Calculated properties

Calculations on TaHfVS6 (space group No. 156) with PBE+D3(BJ) yield a volume per atom of 18.8 Å3/atom.

Calculations on defect chalcopyrite Al2CdTe4 (space group No. 82) (-2% strain applied along the [100] axis) with PBE0@PBE yield a calculated energy band gap of 2.97 eV.

With PBE, we obtain for Ti3B2Si (space group No. 194) ((0001)-plane biaxial strain: +0.8%) a volume per atom of 13.3 Å3/atom.

With HSE06@PBE, we obtain for In5AlP6 (space group P-4m2) (at 6 GPa) a calculated direct gap E_g,dir of 2.142 eV.

Calculations on rock-salt neodymium monosulfide (+1.2% strain applied along the [001] axis) with SCAN yield a density of electronic states g(E) within roughly 0.2 eV on either side of the Fermi level of 1.159 states/eV per atom, an average electron speed at the Fermi level of 2.433 10⁵ m/s, a spin polarization near E_F of 73.14 % and a largest local spin magnetic moment μ_spin of 2.930 μB.

Calculations on ZrHf3O8 (space group No. 115) ((001)-plane biaxial strain: -1.2%) with LDA yield a volume per atom of 10.4 Å3/atom.

Calculations on delta-tantalum(III) nitride (space group No. 225) with PBEsol yield a mass density of 15.43 g/cm3, a mean distance to the closest neighbouring atom of 2.189 Å, a unit-cell parameter a of 4.379 Å and a mean Ta-site bond distance (CN = 6) of 2.189 Å. Experimentally, it has a density of 15.6 g/cm³ (δ, fcc) and a = 4.336 Å (δ, NaCl type, 298 K).

Calculations on Ge3SiO8 (space group P2/m) (at 10 GPa) with PBE0@PBE yield a calculated energy band gap of 5.52 eV.

With revPBE+D3(BJ), we obtain for Al2TeSe (space group No. 160) (remark: without LO-TO splitting) a top zone-centre optical mode of 457 1/cm.

With r2SCAN+rVV10, we obtain for GaInNSb (space group No. 25) (remark: doubtful: it includes the strain energy of another functional's geometry) a formation energy from the elements of 0.02 eV per atom.

Calculations on silver fluosilicate (space group No. 225) with PBEsol yield a volume per atom of 12.3 Å3/atom.

Calculations on In2SeS (space group No. 187) ((0001)-plane biaxial strain: -1%) with LDA yield a calculated energy band gap of 0.51 eV.

With WC, we obtain for LuInGa2O6 (space group R3) a calculated direct gap E_g,dir of 2.692 eV.

Calculations on manganese monosulfide (space group No. 166) with r2SCAN yield a volume per atom of 17.3 Å3/atom. Measurements on MnS (F-43m) find a volume of 21.95 Å³/atom (diffraction).

With PET-MAD-S 1.6 (machine-learned potential), we obtain for antifluorite dilithium telluride (+2.25% strain applied along the [001] axis) a lowest zone-center optical phonon frequency (negative if imaginary) of 241.3 1/cm.

With PBEsol, we obtain for ZnMg3S4 (space group No. 187) a mass density of 2.713 g/cm3, a mean distance to the closest neighbouring atom of 2.437 Å, a unit-cell parameter a of 4.220 Å, a lattice parameter c of 10.57 Å and a mean S-site bond distance (CN = 5) of 2.520 Å.

With PBE, we obtain for a 2D sheet of Bi2Te2S (in-plane strain: +1%, biaxial) an electron affinity of 4.67 eV.

Calculations on Ta2CS (space group No. 166) ((10-10)-plane biaxial strain: -2.4%) with PBEsol yield a calculated energy band gap of 0.00 eV.

With PBEsol, we obtain for cadmium iron oxide (space group No. 141) a compression modulus of 153 GPa.

With r2SCAN, we obtain for α2-trititanium aluminide ((0001)-plane biaxial strain: -0.75%) a lowest zone-center optical phonon frequency (negative if imaginary) of 157.7 1/cm.

Calculations on vacancy-ordered double perovskite K2PtBr6 (space group Fm-3m) with TPSS (remark: doubtful) yield a directionally averaged hole effective mass (harmonic mean) of 1.284 m₀.

Calculations on aluminum orthophosphate (space group No. 4) ((010)-plane biaxial strain: +1.5%) with LDA yield an E_strained − E_unstrained of 1.021 meV atom⁻¹ and a mean biaxial stress (tension positive) of 0.732 GPa.

Calculations on SnTi2Ba3O9 (space group No. 38) with PBE yield a volume per atom of 13.7 Å3/atom.

Calculations on sodium metaniobate (space group No. 160) with GW (G0W0 from LDA) yield a calculated energy band gap of 3.98 eV. When NaNbO3 (Pbcm) is measured, the band gap is 3.28 eV (approximate).

Calculations on SnCdSe2 (space group No. 187) (3 GPa) with r2SCAN+rVV10 yield a calculated energy band gap of 0.00 eV.

With GFN1-xTB (tight binding), we obtain for Al4P3As (space group No. 38) a lowest zone-center optical phonon frequency (negative if imaginary) of 69.59 1/cm.

With LDA, we obtain for GeSi4C5 (space group I-4m2) (-1.2% uniaxial strain along [110]) a conduction-band effective mass of 0.29 m₀.

With rev-vdW-DF2, we obtain for W3MoSe8 (space group P-6m2) a volume per atom of 20.6 Å3/atom.

With r2SCAN, we obtain for Al8Cu3Ni2Co3 (space group No. 25) a total magnetic moment per atom of 0.11 μB/atom.

With PBE+D3(BJ), we obtain for body-centered tetragonal indium metal ((001)-plane biaxial strain: +2.4%) (remark: doubtful) an E_strained − E_unstrained of 3.772 meV atom⁻¹.

Calculations on CdCoO2 (space group R3m) with PBEsol (remark: not the ground state) yield a total magnetic moment per atom of 0.77 μB/atom.

With PBE, we obtain for cubic zirconium oxide (space group No. 225) a calculated energy band gap of 3.32 eV. Experiment gives it a band gap of 5.8 eV (cubic fluorite, indirect).